| crystal | symmetry | system | method | remark | highest-frequency Γ mode without LO–TO splitting [cm⁻¹] | experiment |
|---|---|---|---|---|---|---|
| HfTiMnRu | P4mm, #99 | - | PET-OMat-S (machine-learned potential) | without LO-TO splitting | 299 | - |
| A15 iron | Pm-3n, #223 | +2.4% (001) biaxial strain, out-of-plane dimension fixed | PBEsol | without LO-TO splitting | 353 | - |
| ordered SnS1.75Te0.25 | Pm, #6 | - | r2SCAN+D3(BJ) | without LO-TO splitting | 346 | - |
| La2PdZnAs2O2 | P-4m2, #115 | uniaxially strained by +1.6% along [100] | r2SCAN | without LO-TO splitting | 411 | - |
| TiNbGaC | P-6m2, #187 | - | PET-OMat-S (machine-learned potential) | without LO-TO splitting | 643 | - |
| Cs2KMoBrF5 | I4mm, #107 | - | r2SCAN | without LO-TO splitting | 478 | - |
| MgCd5Te6 | C222, #21 | - | HSE06 | without LO-TO splitting | 247 | - |
| Ga3AlPAs3 | Pmm2, #25 | (001) plane strained biaxially by +0.5% | r2SCAN | without LO-TO splitting | 415 | - |
| Rb2TiF4Cl2 | C2/m, #12 | - | PBEsol | without LO-TO splitting | 590 | - |
| chalcopyrite magnesium silicon phosphide | - | uniaxially strained by -1% along [110] | r2SCAN | without LO-TO splitting | 482 | - |
| W2Ga | I4/mcm, #140 | - | PET-OMat-S (machine-learned potential) | without LO-TO splitting | 328 | - |
| TiPd7 | I4/mmm, #139 | (100) plane strained biaxially by +2.4% | r2SCAN | without LO-TO splitting | 214 | - |
| MgZn3Sn4As8 | P1, #1 | - | PBEsol | without LO-TO splitting | 301 | - |
| SrCuO2 | Cmcm | +1.2% shear strain between [010] and [001] | r2SCAN | without LO-TO splitting | 578 | unstrained SrCuO2 (Cmcm): highest zone-centre phonon 580 cm⁻¹ (single crystal, polarized far-infrared reflectivity fit) |
| hcp Ni | P63/mmc | - | HISS | without LO-TO splitting | 250 | - |
| CuAu-ordered copper indium sulfide | - | - | PBEsol | without LO-TO splitting | 304 | CuInS2 (I-42d): highest zone-centre phonon 328 cm⁻¹ (infrared spectroscopy) |